At the GGA-PBE level, orthorhombic VInSe4 [Cmmm] (P = 5 GPa) shows a calculated band gap of 0.0 eV.
According to GGA-PBE, TiAg [Pm-3m] (on the lattice of LuAg) has a calculated band gap of 0.0 eV.
According to GGA-PBE, TaMnMoP3 [R3] has a calculated band gap of 0.0 eV.
As measured, unstrained GaN (zincblende, F-43m) has a band gap of 3.3 eV (0 K). At the HSE06@PBE level, zinc-blende GaN [F-43m] ([111] axis strained by +2.25%, remaining dimensions unchanged) shows a calculated band gap of 2.5 eV.
According to HSE06@PBE, rhombohedral ZrAl2BaO6 [R32] has a calculated band gap of 4.9 eV.
According to DFT-LDA, rhombohedral Sn2SeTe [R-3m] (with the lattice vectors of Ge2SeTe) has a calculated band gap of 0.0 eV.
According to GGA-PBE, hexagonal MoNbN2 [P6_3/mmc] has a calculated band gap of 0.0 eV.
Experimentally, NbLaO4 (monoclinic fergusonite, C2/c) has a band gap of 4.35 eV (powder, UV-vis diffuse reflectance). According to LDA (VWN), tetragonal NbLaO4 [P-4m2] has a calculated band gap of 1.3 eV.
According to PBE0, trigonal Ga3PAsSb [P3m1] has a calculated band gap of 1.1 eV.
According to DFT-LDA, rhombohedral Al3InO6 [R3] (biaxially strained by -0.75% in the (10-10) plane) has a calculated band gap of 3.6 eV.
At the HSE06@PBE level, cubic AlSr2SbO6 [Fm-3m] shows a calculated band gap of 3.6 eV.
According to PBE0@PBE, Bi3AsSe3 [R3m] (on the lattice of Tl3AsSe3) has a calculated band gap of 1.4 eV.
At the DFT-LDA level, trigonal AlIn2NP2 [P3m1] shows a calculated band gap of 0.0 eV.
At the LAK level, SrCaHf2O6 [P4/mmm] (at 3 GPa) shows a calculated band gap of 4.5 eV.
According to GGA-PBEsol, rhombohedral CuAgLi4As2 [R3m] has a calculated band gap of 0.0 eV.
According to DFT-LDA, orthorhombic Si2GeO6 [C222] (+2% biaxial strain in (001), no Poisson relaxation) has a calculated band gap of 4.4 eV.
In the lab, YScO3 (amorphous) shows a band gap of 6.0 eV (film). According to MS2, trigonal YScO3 [P3m1] (P = 10 GPa) has a calculated band gap of 4.2 eV.
In the lab, AlCuS2 (I-42d) shows a band gap of 3.5 eV (optical absorption and thermoreflectance). At the GGA-PBE level, chalcopyrite AlCuS2 shows a calculated band gap of 1.6 eV.
At the r2SCAN+rVV10 level, hexagonal WSnTe4 [P-6m2] (biaxially strained by -1.5% in the (0001) plane) shows a calculated band gap of 0.0 eV.
At the DFT-LDA level, tetragonal NbHfSr2O6 [P4/mmm] (+2.25% uniaxial deformation along [110]) shows a calculated band gap of 0.0 eV.
According to HSE06@PBE, hexagonal Mo3WS8 [P-6m2] (-1.5% uniaxial deformation along [11-20]) has a calculated band gap of 1.3 eV.
Experiment gives MgSe (zinc blende, F-43m) a band gap of 4.05 eV (300 K). According to HSE06@PBE, wurtzite MgSe [P6_3mc] has a calculated band gap of 3.6 eV.
At the GGA-PBEsol level, Ti4AlGeC2 [P-6m2] shows a calculated band gap of 0.0 eV.
At the HSE06@PBE level, monoclinic MgCd6SeTe6 [Cm] shows a calculated band gap of 1.5 eV.